{"compound": "Ru3CoAl4", "system": "(100)-oriented film, ~8 Å thick ({110} of the parent cubic lattice), outermost Al replaced by Cu", "method": "r²SCAN", "remark": "doubtful", "net magnetization [Bohr magnetons per atom]": 0.44}
{"compound": "DyAl3", "system": "(111)-oriented film, around 7 angstroms thick, outermost dysprosium swapped out for lanthanum", "method": "GGA-PBEsol", "remark": "doubtful", "net magnetization [Bohr magnetons per atom]": 0.41}
{"compound": "Mo3PbO8", "space_group": "Immm", "method": "SCAN+rVV10", "net magnetization [Bohr magnetons per atom]": 0.33}
{"compound": "CeSbTe", "system": "(001)-oriented film, around 9 angstroms thick, outermost tellurium swapped out for sulfur", "method": "optPBE-vdW", "net magnetization [Bohr magnetons per atom]": 0.30}
{"compound": "Rh2CoAl3(101) surface", "space_group": "P4/mmm", "system": "thickness t = 11.1 Å", "method": "GGA-PBEsol", "net magnetization [Bohr magnetons per atom]": 0.00}
{"compound": "WIr3Co2", "space_group": "C2/m", "method": "GGA-PBEsol", "net magnetization [Bohr magnetons per atom]": 0.37}
{"compound": "Ti2MoCo", "space_group": "P4/mmm", "method": "MS-PBEl", "net magnetization [Bohr magnetons per atom]": 0.09}
{"compound": "CmAs", "system": "(001) film, about 12 Å thick, with Er for the outermost Cm", "method": "HSE", "net magnetization [Bohr magnetons per atom]": 2.50}
{"compound": "Co2Ni(101) surface", "space_group": "I4_1/amd", "system": "thickness t = 10.3 Å", "method": "GGA-PBEsol", "net magnetization [Bohr magnetons per atom]": 1.37}
{"compound": "FeCoNi", "space_group": "P4/mmm", "lab value": "Fe0.333Co0.333Ni0.333 (alloy, Fm-3m): saturation moment per atom 1.702 μB (5 K, SQUID magnetometry)", "method": "optPBE-vdW", "net magnetization [Bohr magnetons per atom]": 1.58}
{"compound": "Ti2FeIr(110) surface", "space_group": "Fm-3m", "system": "thickness t = 4.3 Å", "method": "r²SCAN", "remark": "doubtful", "net magnetization [Bohr magnetons per atom]": 0.12}
{"compound": "Mn3P", "space_group": "Cmcm", "method": "r2SCAN+rVV10", "remark": "not the ground state", "net magnetization [Bohr magnetons per atom]": 2.17}